Computed values

crystal, space group, case, observed, theory, remark, result
rock-salt ZrN, #225, -, "shear modulus = 160 GPa, Young's modulus = 510 GPa (fcc), C11 = 471 GPa (295 K, neutron scattering), C12 = 88 GPa (rock salt), C44 = 138 GPa (295 K, neutron scattering)", r2SCAN meta-GGA, -, density of states within about 0.4 eV of the Fermi level 0.322 states/eV per atom; shear modulus (Hill average) 159.4 GPa; Young's modulus (Hill average) 398.1 GPa; elastic constant C11 565.2 GPa; elastic constant C12 113.5 GPa; elastic constant C44 125.8 GPa
rutile TiO2, P42/mnm, "(001) surface, 5.9 Å film", "TiO2 (rutile, P42/mnm): electron affinity = 4 eV (single crystal, derived from Au barrier height, assuming effective mass 9 m0, Au Schottky barrier)", HSEsol, -, electron affinity 3.7 eV
Ga4CdAs4S, #160, "(11-20) surface plane, 8.0 Å film", -, DFT-LDA, -, electron affinity 4.0 eV
vanadium molybdenum hydride VMoH, #8, -, -, SevenNet-0 (machine-learned potential), -, lowest optical phonon at the zone centre (negative if imaginary) 115.8 cm⁻¹
α-CsCl, Pm-3m, "(110) surface, 8.6 Å film", CsCl (Pm-3m): ionisation energy = 7.71 eV (photoelectric threshold), DFT (PBEsol), -, ionization potential 5.4 eV
rock-salt ScP, #225, "(001) surface plane, 13.3 Å film", -, DFT (PBE), -, surface energy 0.7 J/m²
Bi2Se3O10, #15, "neutral vacant oxygen site (VO) (site 2 of 5), 30-atom cell, from the pure elements", -, RPBE, -, defect formation energy -0.3 eV
scandium indium gallium nitride Sc3In2GaN6, #146, -, -, r²SCAN+D3(BJ), -, mean electron mass 0.21 electron masses
W3MoSe6Te2, Pmm2, "P substituting for Se (site 3 of 3), 1 in 12", -, B3LYP, -, calculated gap between filled and empty levels 0.000 eV
cobalt platinum silicide CoPtSi2, #26, "indium dopant on a silicon site (InSi) (next to 4 Co, 2 Pt and 2 Si), 12.5% In", -, DFT (PBE), -, density of states within about 0.4 eV of the Fermi level 0.334 states/eV per atom
NaGa4, I4/mmm, "neutral Na vacancy, 25-atom cell", -, DFT (PBEsol), -, density of states within about 0.4 eV of the Fermi level 0.261 states/eV per atom
ordered TiPtGe0.75Si0.25, #38, "hafnium dopant on a titanium site (HfTi) (site 2 of 3), 1 in 8", -, PW91, doubtful: it includes the strain energy of another functional's geometry, substitution energy -0.2 eV
MgScAlO4, R3m, -, -, r2SCAN meta-GGA, -, volume 11 Å³ per atom
ordered Hf0.2Zr0.8, #187, -, -, DFT (PBEsol), -, bulk modulus 103 GPa
LiCuHf2Se5, Cmcm, -, -, DFT (PBE), -, density 6.391 g/cm³; mean distance to the nearest neighbour 2.583 Å; lattice constant a 3.776 Å; lattice constant b 13.80 Å; lattice constant c 16.39 Å; mean distance from Li to its 6 nearest neighbours 2.836 Å
Mg4AsCl5, #189, -, -, PET-OMAD-S+D3(BJ) (machine-learned potential), -, energy of formation -1.5 eV per atom
Pt3TeSe5, #156, "neutral vacant selenium site (VSe) (site 4 of 5), 36-atom cell", -, rev-vdW-DF2, -, density of states within about 0.4 eV of the Fermi level 0.304 states/eV per atom
hexagonal Na3Sb, P63/mmc, "(0001) surface, 14.3 Å film", "Na3Sb (hexagonal, P63/mmc): electron affinity = 2.5 eV (n-type)", DFT (PBE), -, electron affinity 2.3 eV
SnHfS2Se2, #10, "neutral selenium interstitial (Se_i), 24-atom cell", -, PBE+D3(BJ), -, largest shift of a host atom 1.561 Å
ordered Sn0.25Ge0.75Se0.5Te0.5, #6, "neutral antisite tellurium on the selenium sublattice (TeSe) (3-fold site), 32-atom cell, from the pure elements", -, RPBE, doubtful: it includes the strain energy of another functional's geometry, defect formation energy 0.5 eV
Hf2Ti3N5, Immm, -, -, r2SCAN meta-GGA, -, lattice constant a 3.090 Å; lattice constant b 4.372 Å; lattice constant c 15.41 Å
Hf2ZrS2Se4, Cm, -, -, PBE+D3(BJ), -, hole mass (harmonic mean over directions) 0.274 m_e
D022 Al3V, -, -, -, DFT (PBE), -, density of states within about 0.4 eV of the Fermi level 0.294 states/eV per atom
ordered Cd0.2Hg0.4Zn0.4Te, #44, "(010) surface plane, 8.9 Å film", -, r2SCAN meta-GGA, -, surface energy 0.2 J/m²